Calculated properties

With optB86b-vdW, we obtain for A15 Ti₃Au a net magnetization of 0.00 Bohr magnetons per atom.
With SCAN, we obtain for Na₂ZnGe₂S₆ (#9) a ΔHf of -0.83 eV per atom.
Calculations on tetragonal scheelite BiVO4 (I41/a) with RPBE yield a lattice parameter a of 5.209 Å and a lattice constant c of 11.945 Å. As measured, it has a = 5.147, c = 11.722 Å (tetragonal scheelite type).
Calculations on orthorhombic dysprosium ferrite with PBE0 yield an ε(0) of 25.6. Measurements on it find a static permittivity of 24.2 (along b, 2 K, LCR meter at 27 kHz).
Calculations on alpha-tetraphosphorus trisulfide (#62) with r2SCAN+D4 yield a lattice parameter a of 10.477 Å, a unit-cell edge length b of 9.603 Å and a lattice constant c of 13.778 Å. Measurements on it find a = 10.456, b = 9.548, c = 13.625 Å (diffraction, on the paper's own axes).
With PBEsol, we obtain for geikielite (MgTiO3) (R-3) a ΔHf of -3.04 eV per atom. In the lab, it shows a formation enthalpy of -1570 kJ/mol (298 K, Kubaschewski's thermochemical tables).
With vdW-DF2, we obtain for CsCl-type ScAg a mean atomic volume of 21.6 Å³ per atom. As measured, it has a volume of 19.86 Å³/atom (diffraction).
Calculations on Cr5Ge3 (I4/mcm) with PBE+D3 yield a mean atomic volume of 12.4 Å³ per atom.
Calculations on scheelite-type lead tungsten oxide (single point on the r2SCAN geometry) with RPA yield a ΔHf of -2.00 eV per atom. Experimentally, it has a formation enthalpy of -1121 kJ/mol (298 K).
Calculations on zircon lutetium vanadate with r2SCANh yield a lattice parameter a of 7.008 Å and a lattice constant c of 6.205 Å. Measurements on it find a = 7.024, c = 6.232 Å (zircon type).
With HSEsol, we obtain for V2AlC MAX phase (P63/mmc) a TD of 783 K. When V2AlC (P63/mmc) is measured, the Debye temperature is 658 K (polycrystal, calorimetric, low-temperature heat capacity).
Calculations on BST 50/50 (#225) with RPBE yield a calculated electronic band gap of 1.79 eV. In experiments on Ba0.5Sr0.5TiO3 (alloy, Pm-3m), the optical gap is 3.2 eV (film, spin-coated at 8000 rpm on Si(100), annealed 850 C, reflectance Tauc plot).